* rhombohedral CrBr₃: rev-vdW-DF2 hole conductivity effective mass (directional harmonic mean) 2.775 m_e, largest single-site spin moment (m_max) 2.905 μB; vs experimental value: ordered moment 2.83 μB (rhombohedral BiI3 type, for Cr, polarized neutron diffraction)
* Cs₂Nb₂I₃Br₃ (Amm2, #38): DFT-LDA atomic volume 32.3 Å³/atom
* Cs₃Cu₈Se₆ (C2/m, #12), (001) biaxial strain, ε = -0.5%: DFT (PBEsol) longest Cu bond length in the first coordination shell 3.007 Å, ε_zz (z normal to the (001) plane) 0.266 %
* NaMnRhF₆ (P4₂nm, #102): PBE+U E_f -2.53 eV atom⁻¹
* ZrTi3O8 (Cm), +0.8% biaxial strain in the (100) plane: GFN1-xTB (tight binding) hole conductivity effective mass (directional harmonic mean) 3.345 m_e, E_strain 0.767 meV per atom, ⟨σ_∥⟩ (tension positive) 1.343 GPa
* AlGa2N3 (Imm2), at 8 GPa: DFT (PBEsol) K_0 226 GPa
* TaMoS₃Se (P3m1, #156), uniaxial strain ε = -1% along [1-100]: rev-vdW-DF2 atomic volume 19.2 Å³/atom
* Sr₂CaTi₃O₉ (Cmmm, #65), uniaxial strain ε = -1% along [010]: MACE-MPA-0 (machine-learned potential) E_strain 1.002 meV per atom, longitudinal stress in uniaxial tension (+) or compression (−) -2.659 GPa